Computed values

With revPBE+D3(BJ), we obtain for SeS2 (C2) a calculated E_g of 1.41 eV.

With PBE0@PBE, we obtain for a (110) slab of HfSnS4 (Imma) (7.7 Å thick film) a calculated E_g of 2.50 eV.

With r²SCAN, we obtain for clinopyroxene magnesium metagermanate (C2/c) a calculated E_g of 3.34 eV. Experiment gives MgGeO3 (Pbca) an optical gap of 5.68 eV (polycrystal, 295 K, diffuse reflectance).

Calculations on an ultrathin sheet of As4SeS5 with r²SCAN yield a calculated E_g of 2.48 eV.